Simulation summary

Ti2Ta2AlC3 in P3m1
functional: PBEsol
near-Fermi-level density of states (DOS, window half-width ≈ 0.4 eV): 0.283 states/eV per atom
Hill-averaged shear modulus G_H: 159.9 GPa
Young's modulus (Voigt–Reuss–Hill average): 384.3 GPa
c11: 442.9 GPa
c12: 112.1 GPa
c13: 116.2 GPa

Ni6P4Sc in P-6m2
functional: LDA
near-Fermi-level density of states (DOS, window half-width ≈ 0.4 eV): 0.524 states/eV per atom

Zr3Hf2TiGe2P in Amm2
functional: r2SCAN
near-Fermi-level density of states (DOS, window half-width ≈ 0.4 eV): 0.379 states/eV per atom
mixing enthalpy with respect to P-62m Zr3Ti3Ge2P and P-62m Zr3Hf3Ge2P: 6.762 meV/atom

UCoP2 in P4/nmm
functional: HSE06
net spin moment: 0.68 μ_B/atom

BiGaS2 in P-1
functional: PBEsol
unit-cell parameter a: 3.521 Å
b lattice parameter: 6.165 Å
cell length c: 8.445 Å
volumetric mass density: 6.410 g/cm³
avg. NN distance r_NN: 2.503 Å
mean Ga–neighbor distance (6 nearest neighbors): 2.441 Å

La3O3Se in R-3, neutral selenium vacancy (VSe), periodic cell with 28 atoms
functional: r2SCAN
total spin magnetic moment of the cell: 0.000 μ_B
largest on-site spin moment: 0.030 μ_B

LaO6RuSb in P312, bismuth-for-ruthenium substitution (BiRu), site fraction 1/6
functional: r2SCAN
unit-cell parameter a: 5.334 Å
cell length c: 5.161 Å
average bond length at the dopant site (6 nearest neighbors): 2.317 Å
relative variation of the volume per atom: 1.938 %

S3TiV in P2_1/m
functional: HSE06
near-Fermi-level density of states (DOS, window half-width ≈ 0.2 eV): 0.327 states/eV per atom

Ge2SnZr5 in Fmmm, aluminum-for-germanium substitution (AlGe), site fraction 1/8
functional: PBEsol
near-Fermi-level density of states (DOS, window half-width ≈ 0.4 eV): 0.952 states/eV per atom

FePtSc2 in Fm-3m, neutral platinum on the iron site (PtFe), periodic cell with 32 atoms
functional: PBEsol+DMFT
maximum long-time d-shell magnetic moment in the paramagnetic phase: 0.829 μ_B
largest instantaneous d-shell magnetic moment: 1.836 μ_B

lanthanum vanadite (LaVO3) in Pnma, chlorine-for-oxygen substitution (Cl_O) (5-fold site), site fraction 1/24
functional: r2SCAN
remark: not the ground state; doubtful: the cells may differ in a second way, such as a distortion that only some of them made, so their differences needn't come from the stated change
unit-cell parameter a: 5.707 Å
b lattice parameter: 7.834 Å
average bond length at the dopant site (2 nearest neighbors): 2.296 Å

Al2Co8NbTi in P3m1, neutral cobalt on the aluminum site (CoAl) (next to 3 Al, 12 Co and 1 Ti), 36-atom cell, chemical potentials of the pure elements
functional: PET-OMat-S (machine-learned potential)
E_f: 1.11 eV

(100) CoCu3Ti4 surface in I4mm, 10.7-Å-thick slab
functional: r2SCAN
work function φ: 4.27 eV

chalcopyrite magnesium germanium phosphide, beryllium-for-magnesium substitution (BeMg), site fraction 1/10
functional: AM05
remark: doubtful: it includes the strain energy of another functional's geometry
substitutional energy: 0.68 eV

BPSi2 in I-42d
functional: r2SCAN
B_0: 126 GPa

rhombohedral aluminium carbide in R-3m, selenium-for-carbon substitution (SeC) (5-fold site), site fraction 1/27
functional: PET-OMAD-S (machine-learned potential)
substitutional energy: 0.63 eV

(010) NiPt2Ru3 surface in Cm, 8.1-Å-thick slab
functional: PBEsol
work function φ: 4.90 eV

Ag2GeS3 in Cm, Re substituting for Ge, 1 in 6
functional: r2SCAN+D3(BJ)-ATM
total spin magnetic moment of the cell: 1 μ_B
largest on-site spin moment: 0.503 μ_B

(001) LiN2U surface in I4_1/amd, 11.0-Å-thick slab
functional: r2SCAN
ionization energy: 2.08 eV

(11-20) Co2YZn surface in R3m, 4.0-Å-thick slab
functional: HSE06
remark: doubtful
work function φ: 3.91 eV

CaNi4Sr7 in P1
functional: PBEsol
cell volume per atom: 33.5 Å^3/atom

Al3As3Ga4P4 in R3m, lead-for-aluminum substitution (PbAl) (site 3 of 3), site fraction 1/9
functional: SCAN+rVV10
remark: doubtful: the k-mesh, or the interpolation on it, may be too coarse
total spin magnetic moment of the cell: 0.250 μ_B
largest on-site spin moment: 0.032 μ_B

Au3MgZr2, (101)-oriented film, ~12 Å thick ({301} of the parent tetragonal lattice), outermost Au replaced by Cu
functional: HSE06
near-Fermi-level density of states (DOS, window half-width ≈ 0.2 eV): 0.607 states/eV per atom

C6NbSc3Ta2 in C2/m
functional: PBEsol
remark: without LO-TO splitting
highest Γ-point phonon frequency: 709 1/cm

BaIn2P2Sr in Imma
functional: PET-MAD-S 1.6 (machine-learned potential)
Hill-averaged shear modulus G_H: 18.23 GPa
Young's modulus (Voigt–Reuss–Hill average): 46.59 GPa
highest Γ-point phonon frequency of the simulation cell: 322.4 1/cm
mixing enthalpy with respect to P4/nmm SrInP and P4/nmm BaInP: 14.98 meV/atom
polycrystalline Poisson's ratio ν (Hill average): 0.278
v_L (polycrystal): 3.604 km/s

(100) OSb2Sr4 surface in I4mm, 9.9-Å-thick slab
functional: SCAN+rVV10
conduction band minimum below the vacuum level: 2.34 eV

Pd3PtGe2 in C2/c, (001) surface, 7.6 Å film
functional: mBEEF
work function φ: 4.71 eV

Y6AsPSb4 in Cmmm
functional: AM05
near-Fermi-level density of states (DOS, window half-width ≈ 0.4 eV): 0.138 states/eV per atom

Mg3ScZn8 in P3m1, neutral zinc vacancy (VZn) (site 3 of 4), periodic cell with 36 atoms
functional: r2SCAN
near-Fermi-level density of states (DOS, window half-width ≈ 0.4 eV): 0.340 states/eV per atom

Hf6In5Sb in Cmmm, (010) surface, 13.2 Å film
functional: r2SCAN
work function φ: 3.88 eV

rocksalt vanadium mononitride
functional: r2SCAN+D3(BJ)
cell volume per atom: 8.5 Å^3/atom
experiment: volume 8.82 Å³/atom (293 K, diffraction)

S8Ta2VW in P-6m2, phosphorus-for-sulfur substitution (P_S) (site 4 of 4), site fraction 1/24
functional: rVV10
remark: doubtful
spin polarization ratio near the Fermi energy: -10.05 %
total spin magnetic moment of the cell: 4.802 μ_B